DFT results

| compound | space group | system | experiment | method | remark | result |
|---|---|---|---|---|---|---|
| orthorhombic GaInSe2 | Pmm2 | - | - | MACE-MPA-0+D3(BJ) (machine-learned potential) | - | softest optical mode frequency at q = 0 (negative if unstable) 18.09 cm⁻¹ |
| orthorhombic Ti6CO2 (001) surface | Pnnm | 4.4 Å film | - | PBEsol | - | specific surface energy 2.11 J/m^2 |
| monoclinic TiInTlF6 | Cm | substitutional Cl impurity at the F site (Cl_F) (site 3 of 4), 1 in 24 | - | SevenNet-l3i5 (machine-learned potential) | - | substitution energy 2.15 eV |
| monoclinic Al8Ni3 | C2/m | substitutional Cu impurity at the Ni site (Cu_Ni) (next to 12 Al), 1 in 9 | - | r2SCAN | - | substitution energy 0.82 eV |
| Ru6IrAg | P4/mmm | neutral Ir-on-Ag antisite, 32-atom cell, from the pure elements | - | BLYP | doubtful: it includes the strain energy of another functional's geometry | formation energy -2.48 eV |
| orthorhombic BiSr2RbO5 | Immm | substitutional F impurity at the O site (F_O) (6-fold site), 1 in 20 | - | PBEsol | - | substitution energy -0.68 eV |
| Ta3NbAs2P2 | Cm | - | - | r2SCAN | - | density ρ 10.59 g/cm^3; nearest-neighbor distance averaged over all atoms 2.555 Å; lattice constant a 12.07 Å; b-axis lattice constant 3.380 Å; c 6.794 Å; interaxial angle β in the conventional cell 106.5 deg |
| tetragonal Zn2Rh2Mg (100) surface | P4/mbm | 3.4 Å film | - | r2SCAN | - | specific surface energy 1.42 J/m^2 |
| hexagonal HfN | P6_3/mmc | - | HfN (Fm-3m): volume = 11.53 Å³/atom (diffraction) | r2SCAN | - | atomic volume 11.6 A^3/atom |
| W2SeTe3 | P-3m1 | neutral H interstitial, 48-atom cell | - | PBEsol | - | theoretical HOMO-LUMO gap 0.000 eV |
| double perovskite InNaCs2Br6 | - | neutral interstitial Cs (Cs_i), 30-atom cell, from the pure elements | - | MACE-MPA-0+D3(BJ) (machine-learned potential) | - | formation energy -0.79 eV |
| Ag2TlAsS4 | I222 | (001) surface, 12.1 Å film | - | rSCAN | - | EA 4.20 eV |
| rhombohedral Cu5NiPt2 (11-20) surface | R3m | 5.3 Å film | - | PBEsol | - | density of states within about 0.2 eV of the Fermi energy 0.762 states/eV per atom; spin polarisation in the vicinity of the Fermi level -50.68 %; largest local magnetic moment (spin contribution) 0.741 μB |
| In2Ga2N3As | Cm | (010) surface, 8.5 Å film | - | PBEsol | - | theoretical lowest direct band-gap energy E_dir 0.302 eV |
| tetragonal Pb2SSe (001) surface | I4_1/amd | 9.0 Å film | - | LDA | - | E_vac − E_VBM 4.72 eV |
| monoclinic GaTe | C2/m | substitutional In impurity at the Te site (In_Te) (site 3 of 3), 1 in 18 | - | MACE-MPA-0+D3(BJ) (machine-learned potential) | - | substitution energy 1.62 eV |
| Cu3P2O8 | R3 | As substituting for P (site 1 of 2), 1 in 4 | - | B1WC | not the ground state; doubtful | theoretical maximum gap around the Fermi energy 2.593 eV |
| tetragonal SiSe2 | I-42d | - | - | MACE-MPA-0 (machine-learned potential) | - | bulk modulus B0 23 GPa |
| orthorhombic ZrSrO3 | Pnma | substitutional Mg impurity at the Sr site (Mg_Sr), 1 in 8 | - | r2SCAN | - | lattice constant a 5.843 Å; b-axis lattice constant 8.194 Å; c 5.738 Å; ⟨d⟩ from the doped site to its 8 NNs 2.524 Å; volume change per atom -1.074 % |
| tetragonal Zn3Cd2Se5 (100) surface | I-4m2 | 8.2 Å film | - | GAM | doubtful: it includes the strain energy of another functional's geometry | specific surface energy 0.26 J/m^2 |
| tetragonal Fe2Ge (100) surface | I4/mmm | 7.6 Å film | - | MACE-MPA-0 (machine-learned potential) | - | specific surface energy 1.75 J/m^2 |
| monoclinic NiPt4Ti5Ge5 | Cm | - | - | r2SCAN | - | lattice constant a 7.210 Å; b-axis lattice constant 4.163 Å; c 17.18 Å |
| trigonal Al3In3PSb5 | P3m1 | neutral Sb-on-In antisite defect (Sb_In) (next to 4 Sb), 36-atom cell, from the pure elements | - | HSE06 | doubtful: it includes the strain energy of another functional's geometry | formation energy 1.68 eV |
| orthorhombic TiHfTe4 | Imma | - | - | PET-OMAD-S (machine-learned potential) | - | formation enthalpy -0.73 eV atom⁻¹ |
| trigonal RuAgKCl6 | P312 | substitutional Se impurity at the Cl site (Se_Cl), 16.7% Se | - | LDA | - | net spin magnetisation per cell 1 μB; largest local magnetic moment (spin contribution) 0.517 μB |
| YPd4Ga8 | I4/mmm | Sn substituting for Ga (14-fold site), 12.5% Sn | - | MVS | - | density of states within about 0.4 eV of the Fermi energy 0.305 states/eV per atom |
| Zn8SeTe7 | Cm | neutral Zn interstitial, 32-atom cell, from the pure elements | - | r2SCAN | - | formation energy 2.15 eV |
| orthorhombic CuAu14Ge | Amm2 | - | - | HSE06 | - | density of states within about 0.4 eV of the Fermi energy 0.271 states/eV per atom |
| hexagonal InTa4C2As | P-6m2 | neutral In-on-As antisite defect (In_As), 32-atom cell, from the pure elements | - | r2SCAN | - | formation energy 2.13 eV |
| rhombohedral Co2IrSc4 (0001) surface | R-3m | 14.2 Å film | - | r2SCAN | - | nearest-neighbor distance averaged over all atoms 2.661 Å; z_max − z_min of the slab's atomic positions 12.51 Å; min. internuclear distance 2.654 Å |
| orthorhombic EuH2 (001) surface | Pnma | 10.4 Å film | - | PBEsol+SOC | - | EA 2.10 eV |
| monoclinic Zn2MgSe2Te | P2_1 | neutral H interstitial (H_i), 24-atom cell | - | LDA | doubtful | net spin magnetisation per cell 0.001 μB; largest local magnetic moment (spin contribution) 0.000 μB |